Calculated properties

At the MEAM (force field) level, Ni3Fe2Co3 (Pm) shows a volume of 11.3 Å³/atom. At the PBEsol level, 24R-silicon carbide shows a volume of 10.4 Å³/atom. Measurements on it find a volume of 10.37 Å³/atom (24-layer polytype, diffraction). According to PBEsol, Ni2CuSn2 (P3m1) has a volume of 15.5 Å³/atom. According to PBEsol, TaIrCuIn (F-43m) has a volume of 15.7 Å³/atom. According to r²SCAN, Co3AgPt2Sb6 (R-3) has a volume of 18.9 Å³/atom. According to optB88-vdW, AgCu3S2 (R-3m) has a volume of 16.3 Å³/atom. According to PET-OMAD-S (machine-learned potential), L12 TiPt3 (Pm-3m) (uniaxially strained by +0.5% along [001]) has a volume of 14.8 Å³/atom. Measurements on unstrained TiPt3 (Pm-3m) find a volume of 14.80 Å³/atom (diffraction). According to r²SCAN, LiZrCoSi (F-43m) has a volume of 13.2 Å³/atom. According to HISS+SOC, C54 titanium digermanide (uniaxially strained by +1% along [100]) has a volume of 15.6 Å³/atom. In the lab, unstrained TiGe2 (Fddd) shows a volume of 15.97 Å³/atom (diffraction). At the PBEsol level, TaRhCoZn (F-43m) ((110) plane strained biaxially by +3.6%) shows a volume of 13.9 Å³/atom. According to AM05, Fe4Pt (I4/m) (↑↑ spin arrangement) has a volume of 12.1 Å³/atom. At the AM05 level, ordered CaTe0.5Se0.5 (P4/mmm) shows a volume of 26.7 Å³/atom.